hexagonal cadmium(II) telluride in P6_3mc, No. 186, (10-10) slab, 15.9-Å-thick slab / HSE03 / calculated band gap E_g 1.78 eV; vs experimental value: CdTe (P63mc): band gap = 1.47 eV (film, UV-Vis absorption)